First-principles data

Formula, Symmetry, System, experimental value, Functional, Remark, Top optical phonon [cm-1]
zinc-blende BP, F-43m, +2.4% biaxial strain in the (001) plane, "unstrained BP (zinc blende, F-43m): highest zone-centre phonon 794 cm⁻¹ (300 K, Raman scattering)", DFT-PBE, without LO-TO splitting, 773
ordered AgGaSe0.5Te1.5, "Fmm2, orthorhombic", -, -, PET-MAD-S 1.6 (machine-learned potential), without LO-TO splitting, 259
Co3Ag3Al2, "Fmmm, orthorhombic", -, -, EAM (force field), without LO-TO splitting, 316
MgPb, Pmma, +3% biaxial strain in the (001) plane, -, DFT (r2SCAN), without LO-TO splitting, 181
ordered In0.5Al0.5P0.5Sb0.5, "P3m1, trigonal", +2.25% biaxial strain in the (11-20) plane, -, PET-OMAD-S (machine-learned potential), without LO-TO splitting, 378
chalcopyrite lithium gallium telluride, -, -, highest zone-centre phonon 340 cm⁻¹ (Raman and infrared spectra), DFT-PBE, without LO-TO splitting, 304
BaLi2Se2, "I4/mmm, tetragonal", -, -, PET-OMat-S (machine-learned potential), without LO-TO splitting, 379
Li2AgIn, F-43m, -, -, DFT-PBEsol, without LO-TO splitting, 353
Ru2Ni, "P6_3/mmc, hexagonal", -, -, SevenNet-l3i5 (machine-learned potential), without LO-TO splitting, 287
ordered Sc0.25Ga0.25Al0.5N, "P-42m, tetragonal", +0.8% biaxial strain in the (001) plane, -, DFT-PBEsol, without LO-TO splitting, 695
In4AlBN6, "P3m1, trigonal", -, -, PET-MAD-S 1.6 (machine-learned potential), without LO-TO splitting, 1199
CoNiTe2, "P-3m1, trigonal", +1% uniaxial strain along [0001], -, SevenNet-l3i5 (machine-learned potential), without LO-TO splitting, 190
WCo2Cu, P3m1, -, -, EAM (force field), without LO-TO splitting, 277
D03-ordered triiron aluminide, -, at 10 GPa, -, PET-OMat-S (machine-learned potential), without LO-TO splitting, 402
Li2O, Fm-3m, "+2% biaxial strain in the (111) plane, other dimensions held", "unstrained Li2O (antifluorite, Fm-3m): highest zone-centre phonon 520 cm⁻¹ (powder, Raman spectroscopy)", DFT-PBE, without LO-TO splitting, 508
cubic cadmium selenide, "F-43m, cubic", -1% biaxial strain in the (001) plane, "unstrained CdSe (zincblende, F-43m): zone-centre TO phonon 169 cm⁻¹ (300 K)", DFT-PBE, without LO-TO splitting, 161
ordered NaTa0.5Nb0.5O3, "Pm, monoclinic", -, -, SevenNet-l3i5 (machine-learned potential), without LO-TO splitting, 852
antiperovskite Ti3AlN, -, +2% uniaxial strain along [110], -, DFT (LDA), without LO-TO splitting, 703
β-indium monoselenide, -, -, highest zone-centre phonon 227 cm⁻¹ (micro-Raman at room temperature), PBE+D3(BJ), without LO-TO splitting, 223
Y2MoN2O2, "P-6m2, hexagonal", -, -, PET-OMat-S (machine-learned potential), without LO-TO splitting, 605
silver aluminate (AgAlO2), "P6_3/mmc, hexagonal", +1.5% biaxial strain in the (0001) plane, "unstrained AgAlO2 (3-layer polytype, R-3m): highest zone-centre phonon 711 cm⁻¹ (powder, Raman)", DFT-PBEsol, without LO-TO splitting, 763
Ba2CaMoO6, "I4/m, tetragonal", -, "Ba2CaMoO6 (Fm-3m): highest zone-centre phonon 802 cm⁻¹ (powder, Raman)", DFT-PBE, without LO-TO splitting, 757
ordered W0.5Mo0.5SSe, "P3m1, trigonal", +4.5% biaxial strain in the (0001) plane, -, GFN1-xTB (tight binding), without LO-TO splitting, 392
BiSc2Ga3N6, P3m1, -, -, PET-MAD-S 1.6 (machine-learned potential), without LO-TO splitting, 641